DFT results

We ran r²SCAN on As₂CrK₂Mo (P6̄) and found that its bulk modulus is 19 GPa. We ran r2SCAN+U on Cu₇Na₁₁O₁₂ (Cm) and found that its bulk modulus is 69 GPa. We ran r2SCAN+U on CaCu₃LiO₁₂Ru₃ (R3̄) and found that its bulk modulus is 175 GPa. When Mn3NiSi4 (P21) is calculated with r²SCAN, the bulk modulus is 171 GPa. When PbFe4V2O12 (R3m) is calculated with r2SCAN+U, the bulk modulus is 135 GPa. We ran r2SCAN+rVV10 on Mo₆Se₆Sr (P3̄) and found that its bulk modulus is 49 GPa. When (ClO2)Sc4Ge4OF27 (P1) is calculated with r2SCAN+rVV10, the bulk modulus is 33 GPa. When Mg₂S₅V₃ (C2/m) is calculated with r²SCAN, the bulk modulus is 91 GPa. When HfTaCrMn2SiH3 (Cm) is calculated with r²SCAN, the bulk modulus is 140 GPa. We ran r2SCAN+U on NiO (nickel monoxide) (P6₃/mmc) and found that its bulk modulus is 211 GPa. Measurements on NiO (phase not stated) find a bulk modulus of 199 GPa (298 K, isothermal). When CoMgN (Pnma) is calculated with GGA-PBEsol, the bulk modulus is 155 GPa. We ran r2SCAN+U on Cu10Fe2Sc11ZrO25N (Pm) and found that its bulk modulus is 153 GPa. We ran r²SCAN on ZnCo3S4 (Pmn21) and found that its bulk modulus is 73 GPa. We ran r2SCAN+rVV10 on CsSrBi (Pnma) and found that its bulk modulus is 20 GPa. We ran r2SCAN+U on MnTcO3 (R-3) and found that its bulk modulus is 164 GPa. We ran r²SCAN on AgNiO₃ (Cmmm) and found that its bulk modulus is 191 GPa. When LiScTe₂ (R3̄m) is calculated with r²SCAN, the bulk modulus is 37 GPa. When Ti5FeSb6 (P-3m1) is calculated with r²SCAN, the bulk modulus is 91 GPa. We ran r2SCAN+U on FeO₃Tc (P1̄) and found that its bulk modulus is 159 GPa. We ran r²SCAN on GePdV (I4̄m2) and found that its bulk modulus is 131 GPa. When polar lithium osmate is calculated with r²SCAN, the bulk modulus is 172 GPa. We ran r²SCAN on δ-yttrium(II) hydride and found that its bulk modulus is 85 GPa. Experiment gives YH2 (Fm-3m) a bulk modulus of 85.34 GPa (polycrystal, resonant ultrasound spectroscopy). We ran r²SCAN on chalcopyrite copper aluminum selenide and found that its bulk modulus is 72 GPa. When it is measured, the bulk modulus is 84 GPa (chalcopyrite). We ran r²SCAN on Al₄PdPt₆Y (I4/mmm) and found that its bulk modulus is 182 GPa. We ran r²SCAN on cryolite-type CuF₆Na₃ and found that its bulk modulus is 55 GPa. When InNi₂Pd₉Se₂ (P4/mmm) is calculated with r²SCAN, the bulk modulus is 143 GPa. When GePtZr (Pnma) is calculated with r2SCAN+D4, the bulk modulus is 186 GPa. When C₂Cs₉I₇N₂ (C2/m) is calculated with r²SCAN, the bulk modulus is 12 GPa. When Co₂PtW (I4̄m2) is calculated with r²SCAN, the bulk modulus is 254 GPa. When FeMn₂V₃ (P3̄m1) is calculated with r²SCAN, the bulk modulus is 103 GPa. We ran r²SCAN on Zn3(PO4)2 (P-1) and found that its bulk modulus is 87 GPa. When FeSi-type GaPt is calculated with r²SCAN, the bulk modulus is 192 GPa.